According to LDA, orthorhombic Al4NiPt2Ru (Cmmm) (biaxial ε∥ = -2%, (010) plane) has an average DOS within approximately ±0.2 eV of the Fermi level of 0.282 states/eV per atom.
According to SOGGA, Mn3Ge (P63/mmc) (at 16 GPa) has an average DOS within approximately ±0.2 eV of the Fermi level of 1.332 states/eV per atom, a spin polarization near EF of 52.57 % and a maximum atom-resolved spin moment of 1.283 μB. Measurements on Mn3Ge (D0_19, P63/mmc) at ambient pressure find an ordered moment of 2.4 μB (for Mn, 77 K, composition Mn3.4Ge).
At the HSE06 level, antifluorite Mg2Ge (Fm-3m) (+1% biaxial strain in the (111) plane) shows a calculated band gap of 0.48 eV. In the lab, unstrained Mg2Ge (Fm-3m) shows a band gap of 0.53 eV (300 K, indirect).
At the HSE06 level, trigonal ordered CdBe2Se1.5Te1.5 (P3m1) shows a calculated smallest direct gap of 1.282 eV and a hole effective mass (harmonic mean over directions) of 0.393 m0.
At the PET-OMat-S (machine-learned potential) level, tetragonal Al3Ni3Co2 (P4/mmm) shows a formation energy from the elements of -0.40 eV atom⁻¹.
At the HSE06 level, M'-type TaLuO4 (biaxial ε∥ = +1.5%, (010) plane) shows an energy at which optical absorption first reaches 10 per micrometre of 6.116 eV, a 589 nm reflectivity of 12.43 %, an index of refraction n for 589 nm light of 2.089, an optical constant k at λ = 589 nm of 0.000, an index of refraction n for 193 nm light of 3.013 and an optical constant k at λ = 193 nm of 0.476.
According to SevenNet-0 (machine-learned potential), rhombohedral Tl2CaSe2O8 (R-3m) has a volume per atom of 17.9 A^3/atom.
At the HSE06 level, Co3Pd2Fe3 (P3m1) (on the lattice of Co3Pd2Ge3) shows an average DOS within approximately ±0.2 eV of the Fermi level of 0.371 states/eV per atom, a spin polarization near EF of -44.68 % and a maximum atom-resolved spin moment of 3.382 μB.
At the r2SCAN level, TaW2Ge (Ama2) shows a formation energy from the elements of -0.02 eV atom⁻¹.
According to HSE06, cubic IrBa2S6 (Fm-3m) has a formation energy from the elements of -0.70 eV atom⁻¹.
According to PBEsol+D3, trigonal TeBiCl (P3m1) (remark: doubtful: it relaxed to a cell whose proportions differ from the given one's by over 8%) has a formation energy from the elements of -0.73 eV atom⁻¹. In the lab, TeBiCl (P63mc) shows a formation enthalpy of -165 kJ/mol, or -0.571 eV per atom (give or take 0.023, at 298 K, from vapour pressures).
At the r2SCAN+SOC level, trigonal Al2Co2Si (P-3m1) shows an average DOS within approximately ±0.2 eV of the Fermi level of 0.589 states/eV per atom.
At the LAK level, cubic Co7Mn (Fm-3m) (biaxial ε∥ = +1%, (001) plane) shows a net magnetization of 1.98 μB per atom.
According to PBEsol, trigonal Al6Ag2CoRu (P3m1) has a compression modulus of 128 GPa.
According to rev-vdW-DF2, monoclinic Nb3WS7Te (Pm) (P = 3 GPa) has an average DOS within approximately ±0.4 eV of the Fermi level of 0.641 states/eV per atom.
At the mBJ level, wurtzite CdSe (P6_3mc) (-2.4% [1-100] uniaxial strain) shows a calculated band gap of 1.88 eV. In experiments on unstrained CdSe (P63mc), the band gap is 1.74 eV (300 K).